Simulation summary

Q: What does BKS (force field) give for alpha-quartz SiO2 (remark: without LO-TO splitting)?
A: The highest Γ-point phonon frequency is 1228 cm⁻¹.
In experiments on it, the highest zone-centre phonon is 1157 cm⁻¹ (1.5 K, infrared reflectivity fit).

Task: estimate the PET-MAD-S 1.6 (machine-learned potential) result for tetragonal Hf2NbC2N (space group I4mm) (remark: without LO-TO splitting).
Answer: highest Γ-point phonon frequency 635 cm⁻¹

Task: estimate the SevenNet-0 (machine-learned potential) result for monoclinic MoP2 (space group C2/m) (remark: without LO-TO splitting).
Answer: highest Γ-point phonon frequency 350 cm⁻¹

Task: estimate the MACE-MPA-0 (machine-learned potential) result for orthorhombic WMoPtSi3 (space group Amm2) (remark: without LO-TO splitting).
Answer: highest Γ-point phonon frequency 303 cm⁻¹

Task: estimate the PET-OMAD-S (machine-learned potential) result for trigonal YScAlN3 (space group P3m1) (+1.2% [1-100] uniaxial strain) (remark: without LO-TO splitting).
Answer: highest Γ-point phonon frequency 673 cm⁻¹

Task: estimate the r2SCAN meta-GGA result for cubic CoAl3 (space group Pm-3m) (ε = +3% along [111], all other strain components zero) (remark: without LO-TO splitting).
Answer: highest Γ-point phonon frequency 423 cm⁻¹

Q: What does PET-OMAD-S (machine-learned potential) give for TaSi7C8 (space group P3m1) (remark: without LO-TO splitting)?
A: The highest Γ-point phonon frequency is 887 cm⁻¹.

Task: estimate the PW91 result for CdHgSe2 (space group P-4m2) (remark: without LO-TO splitting).
Answer: highest Γ-point phonon frequency 168 cm⁻¹

Q: What does MACE-MPA-0 (machine-learned potential) give for hexagonal LaRu3Si2 (space group P6/mmm) (+3% [0001] uniaxial strain) (remark: without LO-TO splitting)?
A: The highest Γ-point phonon frequency is 363 cm⁻¹.

Task: estimate the DFT-LDA result for 1T-TiSe2 (-0.8% (0001) biaxial strain) (remark: without LO-TO splitting).
Answer: highest Γ-point phonon frequency 320 cm⁻¹

Task: estimate the PET-OMat-S (machine-learned potential) result for trigonal CoNiAl (space group P3m1) (remark: without LO-TO splitting).
Answer: highest Γ-point phonon frequency 349 cm⁻¹

Q: What does PET-MAD-S 1.6+D3(BJ) (machine-learned potential) give for CuBiSbCl (space group P3m1) (remark: without LO-TO splitting)?
A: The highest Γ-point phonon frequency is 199 cm⁻¹.

Task: estimate the PET-MAD-S 1.6 (machine-learned potential) result for rhombohedral ZnGeN2 (space group R3m) (remark: without LO-TO splitting).
Answer: highest Γ-point phonon frequency 801 cm⁻¹
As measured, ZnGeN2 (Pna21) has a highest zone-centre phonon of 785.9 cm⁻¹ (single crystal, polarized micro-Raman).

Q: What does MACE-MPA-0 (machine-learned potential) give for tetragonal SrPbTi2O6 (space group I4mm) (remark: without LO-TO splitting)?
A: The highest Γ-point phonon frequency is 793 cm⁻¹.

Q: What does DFT (PBEsol) give for Cs2LiGaH4F2 (space group C2/m) (+2% uniaxial strain along [001], other dimensions held) (remark: without LO-TO splitting)?
A: The highest Γ-point phonon frequency is 1485 cm⁻¹.

Task: estimate the PET-OMat-S (machine-learned potential) result for fluorite-type PtAl2 (remark: without LO-TO splitting).
Answer: highest Γ-point phonon frequency 269 cm⁻¹

Q: What does DFT (PBEsol) give for rock-salt BaS (space group Fm-3m) (-1% [001] uniaxial strain) (remark: without LO-TO splitting)?
A: The highest Γ-point phonon frequency is 161 cm⁻¹.
Measurements on unstrained BaS (Fm-3m) find a highest zone-centre phonon of 150 cm⁻¹ (infrared reflection TO mode).

Q: What does PET-OMAD-S+D3(BJ) (machine-learned potential) give for trigonal Hf3S5Se (space group P3m1) (remark: without LO-TO splitting)?
A: The highest Γ-point phonon frequency is 334 cm⁻¹.

Q: What does BLYP give for rhombohedral ZrRuN2 (space group R-3m) (applied [0001]–[1-100] shear of +3.6%) (remark: without LO-TO splitting)?
A: The highest Γ-point phonon frequency is 583 cm⁻¹.

Q: What does PET-MAD-S 1.6 (machine-learned potential) give for an ultrathin sheet of CdBr2 (remark: without LO-TO splitting)?
A: The highest Γ-point phonon frequency is 171 cm⁻¹.

Task: estimate the MACE-MPA-0 (machine-learned potential) result for rhombohedral Hf2Si3C3Sn2 (space group R3m) (remark: without LO-TO splitting).
Answer: highest Γ-point phonon frequency 765 cm⁻¹

Task: estimate the GFN1-xTB (tight binding) result for hexagonal ordered W0.25Mo0.75S2 (space group P-6m2) (remark: doubtful: it relaxed to a cell whose proportions differ from the given one's by over 8%; without LO-TO splitting).
Answer: highest Γ-point phonon frequency 444 cm⁻¹

Q: What does DFT (PBE) give for monoclinic LiPSe2 (space group Cm) (remark: without LO-TO splitting)?
A: The highest Γ-point phonon frequency is 395 cm⁻¹.

Q: What does DFT (PBEsol) give for MgZn3O4 (space group P3m1) (+1.5% uniaxial strain along [0001]) (remark: without LO-TO splitting)?
A: The highest Γ-point phonon frequency is 586 cm⁻¹.

Q: What does PET-OMAD-S (machine-learned potential) give for 2H delafossite CuInO2 (remark: without LO-TO splitting)?
A: The highest Γ-point phonon frequency is 705 cm⁻¹.
Experimentally, CuInO2 (3-layer polytype, R-3m) has a highest zone-centre phonon of 678 cm⁻¹ (powder, Raman).

Task: estimate the Stillinger-Weber (force field) result for rhombohedral ordered Cd0.5Hg0.5S0.5Se0.5 (space group R3m) (-1% [0001] uniaxial strain) (remark: without LO-TO splitting).
Answer: highest Γ-point phonon frequency 346 cm⁻¹

Task: estimate the DFT (PBEsol) result for ZrSiO4 (space group F-43m) (remark: without LO-TO splitting).
Answer: highest Γ-point phonon frequency 1049 cm⁻¹
As measured, ZrSiO4 (zircon, tetragonal, I41/amd) has a highest zone-centre phonon of 1008 cm⁻¹ (Raman spectroscopy).

Task: estimate the DFT (PBEsol) result for cubic CuSrH3 (space group Pm-3m) (remark: without LO-TO splitting).
Answer: highest Γ-point phonon frequency 1022 cm⁻¹

Task: estimate the DFT-LDA result for WMoO4 (space group P-6m2) (remark: without LO-TO splitting).
Answer: highest Γ-point phonon frequency 747 cm⁻¹

Task: estimate the DFT (PBE) result for Pb2InNbO6 (space group Amm2) (remark: without LO-TO splitting).
Answer: highest Γ-point phonon frequency 724 cm⁻¹

Q: What does RPBE give for cubic HfGe (space group F-43m) (remark: without LO-TO splitting)?
A: The highest Γ-point phonon frequency is 193 cm⁻¹.

Task: estimate the PET-OMAD-S (machine-learned potential) result for monoclinic ordered MgGe0.5Si0.5N2 (space group P21) (remark: without LO-TO splitting).
Answer: highest Γ-point phonon frequency 885 cm⁻¹